Computed values

LiHg3 (P63/mmc) (under +1.2% of biaxial strain in the (0001) plane) was studied in DFT-PBEsol, where its lattice constant a equals 6.318 Å and its lattice constant c equals 4.713 Å. As measured, unstrained LiHg3 (hexagonal, P63/mmc) has a = 6.24, c = 4.794 Å.
The (100) surface plane of AuIn₂ (P4/nmm) (d_slab = 3.5 Å) was studied in DFT-PBEsol (remark: doubtful: it includes the strain energy of another functional's geometry), where its surface energy equals 0.7 J/m2.
Within PET-MAD-S 1.6+D3(BJ) (machine-learned potential), the Ge(Al) defect in AlIn₃P₄ (P4̄3m) (1 in every 4 substituted) is found to have a substitution energy of 1.6 eV.
Within RPBE, a neutral As-on-Sb antisite in In2GaAs2Sb (P3m1) (24-atom cell, from the pure elements) is found to have a formation energy of -0.4 eV.
Ag substituting for Pd in HfPdSi (Pnma) (1 in 8) was studied in DFT-PBEsol, where its lattice constant a equals 6.532 Å, its lattice constant b equals 3.878 Å, its lattice constant c equals 7.548 Å, its mean distance from the doped site to its 12 nearest neighbours equals 2.835 Å and its change in volume per atom equals 0.704 %.
Within DFT-PBEsol, a nanosheet of NaAgBi₂Cl₈ is found to have an ionization energy of 6.3 eV.
Pb3S2Se (P-3m1) was studied in DFT-PBE, where its shear modulus (Hill average) equals 30.10 GPa, its Young's modulus (Hill average) equals 75.53 GPa, its elastic constant C11 equals 89.21 GPa, its elastic constant C12 equals 26.84 GPa and its elastic constant C13 equals 38.17 GPa.
A nanosheet of InTaP₂Br₂ was studied in DFT-PBEsol, where its electron affinity equals 5.4 eV.
The Cd(Mg)[0] defect in MgCdZn₂O₄ (Pm) (32-atom supercell, referenced to the pure elements) was studied in DFT-PBEsol, where its formation energy equals 3.3 eV.
Rb₂CdICl₃ (Immm) was studied in PET-MAD-S 1.6 (machine-learned potential), where its formation energy equals -1.7 eV/atom.
The (110) surface plane of fcc cobalt (d_slab = 11.0 Å) was studied in DFT-PBE, where its work function equals 4.5 eV. Experiment gives Co (fcc, Fm-3m) a work function of 5 eV.
Within DFT-HSE06, AuH₄CoO₄ (P1̄) is found to have a computed band gap of 0.0 eV.
The S(Br) defect in RbSn₂AsBr₂ (P6̄m2) (1 in every 8 substituted) was studied in DFT-HSE06, where its computed gap between filled and empty levels equals 0.000 eV.
Within DFT-PBEsol, CdZnC₄N₄S₄ (I4̄) is found to have a lattice constant a of 11.03 Å and a lattice constant c of 4.681 Å. In experiments on it, a = 11.135, c = 4.376 Å (X-ray diffraction).
InGaSe₂ (Pm) was studied in HSE06@PBE, where its computed band gap equals 1.1 eV.
Sn₅S₇Se₃ (Cm) was studied in PET-OMAD-S+D3(BJ) (machine-learned potential), where its volume equals 22 Å³/atom.
Ti₂GaAl (Pmmm) was studied in DFT-r2SCAN (remark: without LO-TO splitting), where its highest zone-center phonon frequency equals 322 cm-1.
Within EAM (force field), WMo3Pt2Ag2 (Pm) is found to have a shear modulus (Hill average) of 34.10 GPa and a Young's modulus (Hill average) of 94.69 GPa.
Within DFT-PBE, the (100) surface of Pd2GeSi (Pmn21) (3.5 Å film) is found to have a surface energy of 1.0 J/m2.
Within WC, YCo₃B₂ (P6/mmm) is found to have a density of states within about 0.4 eV of the Fermi level of 0.606 states/eV per atom.
Within DFT-PBE, the (001) surface plane of magnesium oxide (MgO) (d_slab = 16.8 Å) is found to have an ionization energy of 5.2 eV. In the lab, MgO (Fm-3m) shows an ionisation energy of 6.7 eV (MIES).
Within optB88-vdW, a nanosheet of Bi₂SSeTe (R3m) (layer number N = 1) (remark: doubtful: it includes the strain energy of another functional's geometry) is found to have a formation energy of -0.3 eV/atom.
The (100) surface of HfWO4 (I-4m2) (8.1 Å film) was studied in vdW-DF-cx (remark: doubtful: it includes the strain energy of another functional's geometry), where its surface energy equals 1.2 J/m2.
Within PBEsol+D3(BJ), a sheet of BiSb3Te6 is found to have a computed band gap of 0.6 eV.